As measured, NiTiO3 (R-3) has an ordered moment of 2.2 μB (trigonal, for Ni, 4.2 K). ilmenite NiTiO3 was studied in HSE06, where its computed largest eigenvalue gap in the neighborhood of the Fermi level equals 3.914 eV, its computed E_LUMO − E_HOMO equals 3.914 eV and its maximum local spin moment equals 1.713 Bohr magnetons. An In_Ge center in orthorhombic perovskite ZnGeO3 (on 1 of 8 sublattice sites) was studied in WC (remark: doubtful: the moment doesn't fit the electron count, so bands are partly filled on this k-mesh), where its computed largest eigenvalue gap in the neighborhood of the Fermi level equals 1.893 eV and its computed E_LUMO − E_HOMO equals 0.000 eV. Experimentally, MgSiO3 (enstatite, Pbca) has a band gap of 8.8 eV (300 K, normal-incidence specular reflectance). akimotoite (MgSiO3) was studied in DD-r2SCANH, where its computed largest eigenvalue gap in the neighborhood of the Fermi level equals 10.25 eV and its computed E_LUMO − E_HOMO equals 10.25 eV. Measurements on CuBS2 (I-42d) find an optical gap of 3.61 eV (at an unstated temperature, by diffuse reflectance, on a powder). Within PBEsol, a Hg_B center in chalcopyrite CuBS2 (on 1 of 10 sublattice sites) is found to have a computed largest eigenvalue gap in the neighborhood of the Fermi level of 1.833 eV and a computed E_LUMO − E_HOMO of 0.000 eV. As measured, undoped ZrSiO4 (I41/amd) has a band gap of 7.1 eV (estimate from synchrotron-excited luminescence spectra). B substituting for Si in reidite (ZrSiO4) (space group I41/a) (1 in 10) was studied in MS0, where its computed largest eigenvalue gap in the neighborhood of the Fermi level equals 4.259 eV and its computed E_LUMO − E_HOMO equals 0.076 eV. Within B1WC, a neutral Al_Ga center (site 5 of 5) in Ga7AlN6P2 (space group Pm, monoclinic) (cell size N_atoms = 32) is found to have a computed largest eigenvalue gap in the neighborhood of the Fermi level of 0.600 eV and a computed E_LUMO − E_HOMO of 0.600 eV. Within HSE06, a neutral Va_F center (site 1 of 2) in BaInVF6 (space group P3m1, trigonal) (cell size N_atoms = 27) (remark: doubtful) is found to have a computed largest eigenvalue gap in the neighborhood of the Fermi level of 1.677 eV. Within HSE06+D3(BJ), a Si_As center in Sb2AsS2 (space group C2/m, monoclinic) (on 1 of 6 sublattice sites) is found to have a computed largest eigenvalue gap in the neighborhood of the Fermi level of 0.589 eV and a computed E_LUMO − E_HOMO of 0.000 eV. Within HSE06+D3(BJ), a neutral Zr vacancy (site 1 of 2) in Hf3Zr2S9Se (space group P3m1) (45-atom cell) is found to have a computed largest eigenvalue gap in the neighborhood of the Fermi level of 1.175 eV and a computed E_LUMO − E_HOMO of 1.175 eV. Within revPBE0, a neutral v_O center (site 4 of 4) in SnGe3O8 (space group P2/m, monoclinic) (cell size N_atoms = 48) is found to have a computed largest eigenvalue gap in the neighborhood of the Fermi level of 2.782 eV and a computed E_LUMO − E_HOMO of 2.782 eV. W3MoSe3Te5 (space group P3m1) was studied in rVV10, where its computed largest eigenvalue gap in the neighborhood of the Fermi level equals 0.484 eV and its computed E_LUMO − E_HOMO equals 0.484 eV. Within DD-RSH-CAM, MnC6N6H8O2 (space group C2/m) is found to have a computed largest eigenvalue gap in the neighborhood of the Fermi level of 7.961 eV, a computed E_LUMO − E_HOMO of 7.961 eV and a maximum local spin moment of 4.542 Bohr magnetons. A neutral v_Cl center in MnCl2Br2 (space group P-1, triclinic) (cell size N_atoms = 30) was studied in HSE06, where its computed largest eigenvalue gap in the neighborhood of the Fermi level equals 0.407 eV, its computed E_LUMO − E_HOMO equals 0.407 eV, its total magnetization of the cell equals 19 Bohr magnetons and its maximum local spin moment equals 3.955 Bohr magnetons. Within r2SCAN, a Te_P center in Ga3AlP2Sb2 (space group C2, monoclinic) (on 1 of 8 sublattice sites) is found to have a computed largest eigenvalue gap in the neighborhood of the Fermi level of 1.119 eV and a computed E_LUMO − E_HOMO of 0.000 eV. As measured, In0.25Ga0.75As (alloy, F-43m) has a band gap of 1.18 eV (film, strained on GaAs, optical measurement). Within r2SCAN+rVV10, InGa3As4 (space group P3m1, trigonal) is found to have a computed largest eigenvalue gap in the neighborhood of the Fermi level of 0.361 eV and a computed E_LUMO − E_HOMO of 0.361 eV. A F_O center (site 3 of 3) in CaLa2ZrO6 (space group P21/c, monoclinic) (on 1 of 24 sublattice sites) was studied in HSEsol, where its computed largest eigenvalue gap in the neighborhood of the Fermi level equals 4.783 eV, its computed E_LUMO − E_HOMO equals 1.247 eV, its total magnetization of the cell equals 1 Bohr magnetons and its maximum local spin moment equals 0.331 Bohr magnetons.